With PBEsol, we obtain for cubic CuRh2Se4 in Fd-3m (pressure: 20 GPa) a volume of 16.7 Å³/atom. With LAK, we obtain for rhombohedral ordered Sn0.25Ge0.75 in R3m a density of states within about 0.2 eV of the Fermi level of 0.019 states/eV per atom. Calculations on a sheet of AuGaSSe with LDA (remark: doubtful) yield a work function of 5.59 eV. With PBE, we obtain for trigonal AlGaN3Sc in P3m1 (lattice parameters set to ScInAlN3 values) a mean distance to the nearest neighbour of 2.195 Å and a mean distance from the Ga site to its 6 nearest neighbours of 2.231 Å. Calculations on fluorite IrO2 with LDA yield a volume of 9.6 Å³/atom. Measurements on IrO2 (P42/mnm) find a volume of 10.68 Å³/atom (diffraction). Calculations on orthorhombic Nd2O4Pt in Fmmm with r2SCAN (remark: doubtful: differences from other cells or methods may come from unequal k-meshes, smearings or other settings) yield a largest spin moment on one atom of 2.884 μB. Calculations on orthorhombic B2Fe in Pnma with PET-OMat-S+D3(BJ) (machine-learned potential) yield a volume of 7.0 Å³/atom. In experiments on B2Fe (P6/mmm), the volume is 8.12 Å³/atom (diffraction). Calculations on rhombohedral ordered AlP0.25As0.75 in R3m with r2SCAN yield a volume of 22.2 Å³/atom.